Computed values

[GGA-PBE] rutile TiO2: volume = 10.7 Å³ per atom [expt.: volume 10.41 Å³/atom (diffraction)]
[PET-OMat-S (machine-learned potential)] HgCdSSe (space group Pmm2): volume = 28.4 Å³ per atom
[WC] Sr2SnTiO6 (space group I4/m): volume = 12.5 Å³ per atom
[PET-OMat-S (machine-learned potential)] Ag2CuSn (space group P2_1/m, monoclinic), -0.5% uniaxial strain along [001]: volume = 17.9 Å³ per atom